Simulation summary

Crystal  Symmetry  Case  Method  Remark  Result  experiment
Mg<sub>2</sub>Na<sub>2</sub>CS  P4mm  +0.75% biaxial strain in the (001) plane  PW91  -  mean electron mass 0.18 electron masses  -
ordered BaCl<sub>0.4</sub>Br<sub>1.6</sub>  P4/n  -  PBEsol  -  density 4.577 g/cm³; mean distance to the nearest neighbour 3.178 Å; lattice constant a 11.86 Å; lattice constant c 7.211 Å; mean distance from the Ba site to its 8 nearest neighbours 3.254 Å  -
K2NiF4-type CoK<sub>2</sub>F<sub>4</sub>  -  -  PBEsol  -  density 3.360 g/cm³; mean distance to the nearest neighbour 2.184 Å; lattice constant a 4.019 Å; lattice constant c 13.04 Å; mean distance from the Co site to its 6 nearest neighbours 2.018 Å  density = 3.22 g/cm³, a = 4.074, c = 13.08 Å (tetragonal)
NaScHf2O6  I-42m  -  PBE  -  volume 12.7 Å³ per atom  -
Ge  -  -  LDA  -  shear modulus (Hill average) 48.02 GPa; Young's modulus (Hill average) 116.5 GPa  shear modulus = 56.6 GPa (diamond, isotropic polycrystal average), Young's modulus = 131.6 GPa (isotropic aggregate from single-crystal elastic constants)
ZnAgPt<sub>2</sub>  Pmmm  -2% biaxial strain in the (100) plane  PBEsol  -  longest distance from Pt to its first shell of neighbours 2.957 Å; strain normal to the (100) plane 2.198 %  -
ordered WS<sub>1.25</sub>Se<sub>0.75</sub>  P3m1  -3% biaxial strain in the (0001) plane  GFN1-xTB (tight binding)  -  volume 16.8 Å³ per atom  -
KCaWNbO6  F-43m  -  TPSS  -  volume 12.8 Å³ per atom  -
ordered Sn<sub>0.5</sub>Ge<sub>0.5</sub>Se<sub>2</sub>  I-4  +1.5% biaxial strain in the (001) plane  PET-OMat-S+D3(BJ) (machine-learned potential)  doubtful: it relaxed to a cell whose proportions differ from the given one's by over 8%  energy relative to the unstrained cell 0.614 meV/atom; mean in-plane stress, positive in tension 0.225 GPa  -
InZr<sub>2</sub>Se<sub>3</sub>  P-3m1  -  PBE  -  volume 24.7 Å³ per atom  -
SiC  P6<sub>3</sub>/mmc  -  PBEsol  -  density of states within about 0.2 eV of the Fermi level 0.114 states/eV per atom; energy relative to the P63mc structure 708.3 meV/atom  -
Mn<sub>5</sub>Si<sub>3</sub>  P6<sub>3</sub>/mcm  -  PBEsol  -  volume 11.0 Å³ per atom  volume = 12.38 Å³/atom (diffraction)
ordered Sn<sub>0.75</sub>Si<sub>0.25</sub>O<sub>2</sub>  P2  +1% uniaxial strain along [100]  rigid-ion Morse (force field)  -  volume 11.0 Å³ per atom  -
ordered W<sub>0.5</sub>Mo<sub>0.5</sub>S<sub>1.5</sub>Te<sub>0.5</sub>  P3m1  +3% biaxial strain in the (0001) plane, other dimensions held  PBE0@PBE  doubtful: the step to a band edge, which was taken from another method's bands, may not hold here  calculated band gap 1.18 eV  -
cubic TiSrO<sub>3</sub>  -  -  PBE  -  mean electron mass 0.59 electron masses  electron mass = 1.5 mₑ (a cyclotron mass, at a low temperature, by quantum oscillations, on electron-doped single crystals)
Al3SbAs2  P3m1  +6.75% shear strain between [11-20] and [1-100]  GW (G0W0 from LDA)  -  calculated band gap 0.58 eV  -